[GGA-PBEsol] Ir3Zn (space group P-6m2), on the lattice of Co3Zn: mean density of states in a window of roughly ±0.2 eV centred on E_F = 0.633 states/eV per atom, avg. Fermi velocity v_F = 5.734 10⁵ m/s
[rVV10] MnPtSe4 (space group P-1): cell volume per atom = 21.7 Å^3/atom
[HSE] RbK5P2 (space group P3m1), -0.75% biaxial strain in the (0001) plane: calculated E_gap = 0.76 eV
[GGA-PBEsol] CuHg2InS4 (space group Cm): lowest optical-branch frequency at the BZ center (negative for an imaginary mode) = 26.46 cm⁻¹
[r²SCAN+D3(BJ)-ATM] CsSrH2F (space group P4/mmm): ε(0) = 13.9
[GGA-PBEsol] SnPb2SiO8 (space group Immm) (remark: without LO-TO splitting): highest Γ-point phonon frequency = 731 cm⁻¹
[r²SCAN+D3(BJ)] V6SnGe (space group Pm-3): enthalpy of formation = -0.25 eV atom⁻¹
[HSE] In2AlN3 (space group P-3m1): calculated E_gap = 2.23 eV
[r²SCAN+D4] In3Al3NP5 (space group P3m1), +1.5% uniaxial strain along [1-100]: cell volume per atom = 21.3 Å^3/atom
[r²SCAN] NH4At (space group Imm2): unit-cell parameter a = 5.391 Å, cell parameter along the b axis = 7.427 Å, theoretical density = 3.659 g cm⁻³, mean nearest-neighbor separation = 1.298 Å, min. At–1NN distance = 2.651 Å, maximum distance from At to its first-shell neighbors = 2.909 Å
[MS1] BaZnBO3F (space group P-6): cell volume per atom = 13.9 Å^3/atom [measured: volume 13.59 Å³/atom (diffraction)]
[HSE] CuHg2BS4 (space group I-4), -0.75% uniaxial strain along [100]: calculated lowest direct band-gap energy E_dir = 1.328 eV, energy difference ΔE with respect to the unstrained lattice = 0.209 meV atom⁻¹, longitudinal stress in uniaxial tension (+) or compression (−) = -0.471 GPa
[r²SCAN] rhombohedral BaTiO3 (remark: doubtful: two programs disagree under PBEsol): maximum distance from Ti to its first-shell neighbors = 2.140 Å
[PET-MAD-S 1.6 (machine-learned potential)] TiWCu (space group P4/nmm): G_VRH = 82.69 GPa, polycrystalline Young's modulus (Hill) = 213.2 GPa, second-order elastic constant C11 = 256.9 GPa, second-order elastic constant C12 = 140.3 GPa, second-order elastic constant C13 = 111.0 GPa, second-order elastic constant C33 = 279.4 GPa
[HSE] TiNbMo4 (space group F-43m): mean density of states in a window of roughly ±0.2 eV centred on E_F = 0.482 states/eV per atom
[GGA-PBEsol] Pt7Ni (space group Fm-3m), +2% biaxial strain in the (001) plane: mean density of states in a window of roughly ±0.2 eV centred on E_F = 1.693 states/eV per atom, electron spin polarization in an energy window around E_F = -25.16 %, maximum spin magnetic moment on a single atom = 0.909 μB, energy difference ΔE with respect to the unstrained lattice = 9.531 meV atom⁻¹, mean in-plane normal stress in the tension-positive convention = 4.902 GPa
[GGA-PBEsol] MgLa3O (space group Pm-3m): G_VRH = 34.24 GPa, polycrystalline Young's modulus (Hill) = 86.57 GPa, second-order elastic constant C11 = 110.3 GPa, second-order elastic constant C12 = 36.66 GPa, second-order elastic constant C44 = 32.61 GPa, polarization-averaged intraband plasma energy = 4.632 eV
[r²SCAN] PdPt2Sb2 (space group R-3m), -2% uniaxial strain along [1-100] (remark: without LO-TO splitting): highest Γ-point phonon frequency = 178 cm⁻¹
[GGA-PBEsol] CsLiGeF6 (space group P312), -1.5% biaxial strain in the (0001) plane: cell volume per atom = 16.5 Å^3/atom
[HSE] hcp Mg (space group P6_3/mmc), -2.4% uniaxial strain along [11-20]: calculated E_gap = 0.00 eV [measured: unstrained Mg (P63/mmc): band gap 0 eV (a metal, no gap)]
[DFT-LDA] Ga4SnSb2Te (space group I-42m), at 2 GPa: calculated E_gap = 0.36 eV
[r²SCAN] MgHf2Ir3 (space group P4/mmm): mean density of states in a window of roughly ±0.2 eV centred on E_F = 0.400 states/eV per atom, polarization-averaged intraband plasma energy = 4.879 eV, unscreened plasma energy in the basal plane = 3.279 eV, free-carrier plasma energy in the c direction = 7.065 eV, direction-averaged resistivity scaling figure of merit (ρ_0λ) = 13.96 10⁻¹⁶ Ω m², ρλ figure of merit for basal-plane transport = 31.52 10⁻¹⁶ Ω m²
[MACE-MPA-0 (machine-learned potential)] Mg2ZnO3 (space group P-6m2): cell volume per atom = 11.4 Å^3/atom
[PET-MAD-S 1.6 (machine-learned potential)] Sc2Pd2CuAu (space group Amm2): G_VRH = 38.77 GPa, polycrystalline Young's modulus (Hill) = 103.8 GPa, polycrystalline Poisson's ratio ν (Hill average) = 0.339, polycrystalline longitudinal sound velocity = 4.136 km s⁻¹, v_t (polycrystal) = 2.043 km s⁻¹, Θ_D (elastic) = 266.7 K
[LDA (VWN)] Ti2TaWN2 (space group P4mm): calculated E_gap = 0.00 eV
[GGA-PBEsol] Ca2MnO3 (space group Immm), on the lattice of Ca2CuO3: total magnetic moment per atom = 0.53 Bohr magnetons per atom
[PET-OMAD-S (machine-learned potential)] SrCaPt3Zn (space group R3m): cell volume per atom = 18.7 Å^3/atom
[r²SCAN] MgZrN2 (space group R-3m), at 5 GPa: cell volume per atom = 11.2 Å^3/atom
[rSCAN] AgSn2 (space group Fm-3m) (remark: doubtful: it includes the strain energy of another functional's geometry): enthalpy of formation = 0.14 eV atom⁻¹
[HSE] Sr3Al2O6 (space group I4/mmm), at 6 GPa: unit-cell parameter a = 3.697 Å, length of lattice vector c = 19.84 Å, theoretical density = 5.056 g cm⁻³, mean nearest-neighbor separation = 2.007 Å
[LDA (VWN)] zinc-blende CdSe (space group F-43m): calculated E_gap = 0.28 eV [measured: band gap 1.7 eV (zincblende, 300 K)]
[GGA-PBEsol] Rb2VF4 (space group I4/mmm), +1% biaxial strain in the (001) plane, other dimensions held: total magnetic moment per atom = 0.00 Bohr magnetons per atom